First-principles data

Task: estimate the PBEsol result for Na2Ag2Cl3Br (P4/mmm).
Answer: εs 12

Task: estimate the r²SCAN+SOC result for BiTaO4 (C2).
Answer: cell volume per atom 15 Å^3/atom
In the lab, BiTaO4 (Pnna) shows a volume of 13.72 Å³/atom (diffraction).

Task: estimate the HSE06 result for ZnCdHg3STe4 (Cm).
Answer: theoretical band gap 0.4 eV

Task: estimate the vdW-DF2 result for InS (Pnnm, #58) (ε_biax = +0.5% in the (001) plane).
Answer: theoretical lowest direct band-gap energy E_dir 1.268 eV
In experiments on unstrained InS (orthorhombic, Pnnm), the smallest direct gap is 2.58 eV (single crystal, 10 K, optical absorption).

Task: estimate the vdW-DF-cx result for Hf₃CaSrO₈ (Cm, #8).
Answer: CBM effective mass 1.10 m0

Q: What does optB88-vdW give for AlNb₂W (P4/mmm, #123)?
A: The theoretical band gap is 0.0 eV.

Q: What does r²SCAN+SOC give for NiHfSi₂ (P4/nmm, #129)?
A: The cell volume per atom is 15 Å^3/atom.

Q: What does r²SCAN give for ordered In₀.₆Ga₀.₂Al₀.₂P (Imm2, #44)?
A: The orientationally averaged effective hole mass (harmonic average) is 0.231 m0.